FeMnCl4, freestanding sheet; PBEsol+U; largest on-site spin moment 4.599 Bohr magnetons
ordered Cd0.5Hg0.5MnS2 (P3m1), on the lattice of CdHgZn2S4; HSE06; largest on-site spin moment 4.288 Bohr magnetons
gadolinium cuprate (I4/mmm), +3% biaxial strain in the (001) plane; PBE; largest on-site spin moment 6.771 Bohr magnetons; E(ε) − E(0) 26.04 meV/atom; average of the two in-plane principal stresses (tension taken as positive) 10.42 GPa
barium iron niobate (P4/mmm), at 7.5 GPa; PBEsol+U; largest on-site spin moment 4.377 Bohr magnetons
Ca3ScMnO6 (C2/c); r²SCAN; largest on-site spin moment 3.630 Bohr magnetons
V4Mn3CaO12 (Cm); PBE+U; largest on-site spin moment 4.530 Bohr magnetons
MnBaSb (Pnma); PBE; largest on-site spin moment 3.810 Bohr magnetons
MgCd2MnS4 (Pm); HSE06; largest on-site spin moment 4.461 Bohr magnetons
BaMn2P2 (I4/mmm); HSE06 (remark: not the ground state); largest on-site spin moment 3.554 Bohr magnetons; vs measured: ordered moment 4.2 μB (ThCr2Si2-type tetragonal, powder, for Mn, neutron diffraction)
FePtNaO3 (Fddd); PBE+U; largest on-site spin moment 4.220 Bohr magnetons
YInNi2O6 (R3); PBEsol; largest on-site spin moment 0.360 Bohr magnetons
AlGd3Ge (Pm-3m); PBE; largest on-site spin moment 6.817 Bohr magnetons
copper pyrovanadate (C2/m), +1.12% shear strain between [100] and [010]; PBE+U; largest on-site spin moment 0.660 Bohr magnetons; vs measured: unstrained Cu2V2O7 (Fdd2): ordered moment 0.84 μB (for Cu, 5 K, neutron powder diffraction)
VTi2La4O12 (P-1); r²SCAN; largest on-site spin moment 0.950 Bohr magnetons
Mo2VWTe8 (P3m1); rev-vdW-DF2; largest on-site spin moment 0.843 Bohr magnetons
ordered MnSe0.5Te0.5 (P2/m), -3% uniaxial strain along [001]; PBE; largest on-site spin moment 4.034 Bohr magnetons; E(ε) − E(0) 7.647 meV/atom; uniaxial normal stress (compression negative) -3.644 GPa
GaFe3O6 (R3), +1% biaxial strain in the (0001) plane, other dimensions held; mBJ; largest on-site spin moment 4.093 Bohr magnetons
Ni2V3Ge (Fd-3m); PBE; largest on-site spin moment 0.900 Bohr magnetons
Y2Fe12P7 (P-3); PBE; largest on-site spin moment 0.890 Bohr magnetons
Ni2FeCu3O6 (C2/m); PBE+U; largest on-site spin moment 4.210 Bohr magnetons
NiBi2HfO6 (R3); r²SCAN; largest on-site spin moment 1.677 Bohr magnetons
AlCoLa2O6 (P4/mmm); PBE (remark: doubtful); largest on-site spin moment 1.056 Bohr magnetons
hcp thulium (P6_3/mmc), +1.5% biaxial strain in the (0001) plane; PBE; largest on-site spin moment 1.212 Bohr magnetons; vs measured: unstrained Tm (hexagonal, P63/mmc): ordered moment 7 μB (for Tm, neutron diffraction)
α-bismuth ferrite; PBEsol+U; largest on-site spin moment 4.268 Bohr magnetons; vs measured: ordered moment 4.11 μB (rhombohedrally distorted perovskite, single crystal, for Fe)
In3Co20B6 (Fm-3m); PBE; largest on-site spin moment 1.220 Bohr magnetons
CoZnTe2 (Pmmm); PBE; largest on-site spin moment 1.576 Bohr magnetons
Ni8GdSi3 (C2/c); PBE+U; largest on-site spin moment 6.890 Bohr magnetons
CrCdAgF6 (P-31c); PBE+U; largest on-site spin moment 2.920 Bohr magnetons
nickel orthotellurate (R3), -1% biaxial strain in the (0001) plane; PBEsol; largest on-site spin moment 1.451 Bohr magnetons; E(ε) − E(0) 2.071 meV/atom; average of the two in-plane principal stresses (tension taken as positive) -3.018 GPa; vs measured: Ni3TeO6 (R3): ordered moment 1.93 μB (for Ni, taken as equal on the three Ni sites, at 1.5 K, by neutron diffraction, on a powder)
NbZrHfVO8 (I-4); r²SCAN; largest on-site spin moment 1.491 Bohr magnetons
nickel oxide (R-3m); PBE; largest on-site spin moment 1.358 Bohr magnetons; vs measured: ordered moment 1.8 μB (NaCl type, rhombohedrally distorted, for Ni)
TlCrTaO6 (Ima2); r²SCAN; largest on-site spin moment 0.000 Bohr magnetons